Simulation summary

compound, symmetry, case, theory, theoretical band gap [eV], experiment
orthorhombic tridymite (SiO2), C2221, -, DFT (PBE), 5.55, SiO2 (phase not stated): band gap = 9.0 eV (indirect)
orthorhombic Ge1 O2 Sn1, Cmc2₁, under 1 GPa, HSE06 hybrid DFT, 2.12, -
tetragonal O5 Sb1 Ta1, I4mm, under 7.5 GPa, HSE06@PBE, 4.01, -
tetragonal Cu2 Hg1 S4 Sn1, I4̄2m, -, DFT-LDA, 0.00, "band gap = 0.9 eV (powder, diffuse reflectance)"
La2Ag2Hf3O10, I4/mmm, on the lattice of La2Ag2Ti3O10, rVV10, 1.97, -
orthorhombic Mo1 W1, Cmme, biaxially strained by -1.6% in the (001) plane, DFT (PBEsol), 0.00, -
trigonal In2 S1 Se1, P3̄m1, -, GW (G₀W₀@PBE), 1.21, -
tetragonal HfO₂ (hafnium dioxide), P4₂/nmc, biaxially strained by +3% in the (001) plane, HSE06@PBE, 5.98, unstrained HfO2 (phase not stated): band gap = 5.8 eV (approximate value)